Simulation summary

When C14 ZrFe2 (space group P63/mmc) is calculated with r²SCAN, the largest atomic magnetic moment is 2.63 Bohr magnetons, the saturation magnetic polarisation J$_s$ is 0.95 T, the absolute spin polarisation at the Fermi level is 14 % and the ferromagnetic stabilization energy relative to the lowest competing magnetic order is 126 meV per magnetic atom. In the lab, ZrFe2 (Fd-3m) shows an ordered moment of 2.11 μB (for Fe, leaving out a diffuse negative magnetisation, at 4.2 K, by polarised neutron diffraction, on a single crystal) and a net moment of 1.05 μB/atom (at 4.2 K).
When tetragonal Ba$_2$NbO$_4$ (space group I4/mmm) is calculated with r²SCAN, the net magnetic moment μ is 0.0 μB per atom.